Computed values

compound; space group; system; functional; remark; result; measured
CaYPd6Au4; Immm; -; MACE-MPA-0 (machine-learned potential); doubtful: the cell and its end members may not have kept one structure; formation energy referenced to the P6/mmm phases of CaPd3Au2 and YPd3Au2 -0.476 meV atom⁻¹; -
tetragonal CoZrGe2; P4/nmm, #129; -; DFT (r2SCAN); -; DOS within ~0.2 eV of E_F 0.444 states/eV per atom; -
tetragonal In2Ni4Co2BC; I4/mmm, #139; constrained to the Ir2Ni4In2BC lattice; DFT-PBEsol; -; net magnetization 0.18 Bohr magnetons per atom; -
trigonal Al2Ga4PSb5; P3m1, #156; -; hybrid DFT (HSE06); -; calculated band-gap energy 0.25 eV; -
tetragonal Ga2ZnPdCa; I-4m2, #119; -; hybrid DFT (HSE06); -; DOS within ~0.2 eV of E_F 0.408 states/eV per atom; -
rhombohedral Ga2In2PSb3; R3m, #160; -; DFT (LDA); -; volume 28.4 Å³/atom; -
trigonal Zn2Au2MgSr; P-3m1, #164; -; PET-OMat-S (machine-learned potential); -; "elastic stiffness constant C44 19.52 GPa; Poisson's ratio (Voigt–Reuss–Hill average) 0.317; polycrystalline P-wave velocity 3.246 km s⁻¹; polycrystalline transverse sound velocity 1.682 km s⁻¹; Debye temperature from elastic constants 201.4 K"; -
monoclinic PtVGe; P21/m, #11; -; DFT (r2SCAN); without LO-TO splitting; highest-frequency Γ mode without LO–TO splitting 316 1/cm; -
trigonal Hg3MgS4; P3m1, #156; +6.75% shear deformation between [1-100] and [0001]; vdW-DF-cx; -; "E(ε) − E(0) 3.435 meV atom⁻¹; stress in shear 0.643 GPa"; -
tetragonal SnAlZr6; P4/mmm, #123; -; DFT-PBEsol; -; ρ(300 K) 61.0 μΩ·cm; -
Mg5ZnO6; P4/mmm; at 1.5 GPa; hybrid DFT (HSE06); -; calculated band-gap energy 4.76 eV; -
CsRbThSrS4; P2/m; -; MACE-MPA-0 (machine-learned potential); -; lowest Γ-point phonon frequency excluding acoustic modes (imaginary reported as negative) 49.43 1/cm; -
monoclinic KSbTe2; C2/c, #15; -; AM05; doubtful: it includes the strain energy of another functional's geometry; formation enthalpy -0.47 eV atom⁻¹; -
Ag2ZnGeTe4; I-4; -; BEEF-vdW; -; lowest Γ-point phonon frequency excluding acoustic modes (imaginary reported as negative) 23.86 1/cm; -
tetragonal SnPt5Sb; P4/mmm, #123; -; PET-OMat-S (machine-learned potential); -; "elastic stiffness constant C44 46.77 GPa; Poisson's ratio (Voigt–Reuss–Hill average) 0.365; polycrystalline P-wave velocity 3.860 km s⁻¹; polycrystalline transverse sound velocity 1.778 km s⁻¹; Debye temperature from elastic constants 227.5 K"; -
YAgIn5; P4/mmm; -; optB88-vdW; -; calculated band-gap energy 0.00 eV; -
rhombohedral Au2PdBa; R-3m, #166; -; DFT-PBEsol; -; volume 24.8 Å³/atom; -
monoclinic Li5KF6; C2/m, #12; -; hybrid DFT (HSE06); doubtful; hole conductivity effective mass (directional harmonic mean) 4.065 m₀; -
cubic AlCu2Pt; F-43m, #216; -; DFT (LDA); -; "DOS within ~0.2 eV of E_F 0.309 states/eV per atom; mean carrier speed at the Fermi energy 10.32 10⁵ m/s"; -
orthorhombic VZnO3; Cmcm, #63; -; PET-OMat-S (machine-learned potential); without LO-TO splitting; highest-frequency Γ mode without LO–TO splitting 936 1/cm; -
orthorhombic NaK2I2Br; Immm, #71; -; DFT (r2SCAN); -; formation enthalpy -1.82 eV atom⁻¹; -
tetragonal ZnCdMg2O4; P-42m, #111; -; DFT (r2SCAN); -; calculated minimum direct band gap 1.937 eV; -
monoclinic In2SrO4; P21, #4; -; DFT (r2SCAN); -; volume 15.4 Å³/atom; In2SrO4 (Pnma): volume 13.10 Å³/atom (diffraction)
rhombohedral Sn2Ge2STe3; R3m, #160; -; DFT (LDA); doubtful: it includes the strain energy of another functional's geometry; formation enthalpy -0.17 eV atom⁻¹; -